First-principles data

Within PET-OMat-S (machine-learned potential), In2Al5P5Sb2 (space group R3m) (-1.5% uniaxial strain along [11-20]) is found to have an average volume per atom of 24.7 Å^3/atom.

Within GGA-PBEsol, tetragonal Fe2YbGe2 (space group I4/mmm) (spins alternating (110) planes) is found to have a calculated bandgap of 0.00 eV. Experimentally, Fe2YbGe2 (I4/mmm) has a band gap of 0 eV (a metal, no gap).

orthorhombic Li2SiTe3 (space group Imm2) was studied in PET-OMAD-S+D3(BJ) (machine-learned potential), where its average volume per atom equals 27.0 Å^3/atom.

SrGeS2O8 (space group R-3m) was studied in HSE, where its calculated minimum direct energy gap equals 5.393 eV.

orthorhombic YMg3Te4 (space group Cmmm) was studied in optPBE-vdW, where its reflectivity at 589 nm equals 25.02 %, its index of refraction n for 589 nm light equals 2.977, its imaginary refractive index (589 nm) equals 0.255, its index of refraction n for 193 nm light equals 1.154 and its imaginary refractive index (193 nm) equals 2.100.

LaPdCuGa (space group R3m) was studied in r²SCAN+SOC, where its average volume per atom equals 20.2 Å^3/atom.

SnPtO4 (space group I41md) was studied in SCAN (remark: doubtful: it includes the strain energy of another functional's geometry), where its formation energy per atom equals -1.33 eV atom⁻¹.

Within SevenNet-0 (machine-learned potential), hexagonal Bi2Tl (space group P6/mmm) is found to have a formation energy per atom of -0.04 eV atom⁻¹.